Formula  Symmetry  Method  Result  experimental value
L12 ScGa3  Pm-3m  r²SCAN  volume per atom 16.9 Å³/atom  volume 17.17 Å³/atom (diffraction)
baddeleyite-structured ZrO2 (111)/Au (001) interface  -  r2SCAN+rVV10  interlayer distance at the interface 2.02 Å  -
Cmcm BaPd(111) on Pm-3m NbRh3(100)  -  r2SCAN+rVV10  work of separation W_sep 2.31 J m⁻²; smallest cross-interface atomic separation 2.58 Å; contact potential Vc -1.91 eV  -
Si2N2O (110) (Cmc2_1) on top of HfO2 (110) (Fm-3m)  -  r2SCAN+rVV10  work of separation W_sep 2.40 J m⁻²; smallest cross-interface atomic separation 1.65 Å; interface dipole potential step ΔV 2.48 eV  -